Computed values

compound	space group	method	volume [Å³/atom]	experimental value
AuSeTl	Cmcm	PBE	31.4	-
ScPdB	F-43m	r²SCAN	14.7	-
Cl$_{2}$NbSe$_{2}$	P$\bar{1}$	PBE	27.9	volume 23.68 Å³/atom (diffraction)
Y3Bi4O8Cl5	P4mm	r²SCAN	17.7	-
F$_{7}$YYb$_{2}$	C2/c	r2SCANh	12.5	-
AlILa$_{2}$Zn	P6$_{3}$mc	PBE	29.3	-
MoO$_{5}$V	P4/nmm	HSE06	14.7	MoO5V (P4/n): volume 13.30 Å³/atom (diffraction)
Li$_{3}$Mn$_{2}$O$_{12}$P$_{3}$	Cc	r2SCAN+U	10.8	-